Compound & Symmetry & Case & Theory & Result & experiment \\
\hline
Mg4La5Ag & P4/mmm & Li substituting for Ag, 1 in 4 & r2SCAN meta-GGA & substitution energy E_sub 0.68 eV & - \\
CoPt2Cu4 & Immm & (010)-oriented surface, 7.2 Å film & DFT (PBEsol) & electron work function 4.94 eV & - \\
CuZn15 & P-6m2 & - & HISS & density of electronic states g(E) within roughly 0.4 eV on either side of the Fermi level 0.139 states/eV per atom & - \\
pyrite-type plumbic oxide & - & point defect C_O, 1 in 16 & r2SCAN meta-GGA & substitution energy E_sub 3.53 eV & - \\
Na3BiO4 & P2/c & - & SevenNet-0 (machine-learned potential) & volume 13.6 Å³/atom & volume 13.08 Å³/atom (diffraction) \\
LaCu2InO4 & P-3m1 & point defect Cu_La (q = 0), 32-atom cell & HSE06 hybrid DFT & mean radial displacement of the defect's first coordination shell (positive outward) -0.239 Å; largest host-atom relaxation distance 0.242 Å & - \\
U2TlSe6 & Immm & - & HSE06 hybrid DFT & calculated band gap E_g 0.00 eV & - \\
RbK4CuO2Se & P4/mmm & point defect Ba_Rb, 1 in 4 & r2SCAN meta-GGA & calculated gap between the highest occupied and lowest unoccupied levels 0.000 eV & - \\
Ca4GeTe3S2 & P1 & - & TPSS & volume 28.4 Å³/atom & - \\
Sr2Ni2As2N & C2/m & (010)-oriented surface, 4.0 Å film & HSEsol & calculated band gap E_g 0.00 eV & - \\
Ba2CaPt7B2 & C2/m & - & HSE12s & density of electronic states g(E) within roughly 0.4 eV on either side of the Fermi level 0.182 states/eV per atom & - \\
YScPd2 & - & slab model of the (110) surface, about 7 Å thick, with Ni for the outermost Pd & WC & electron work function 2.80 eV & - \\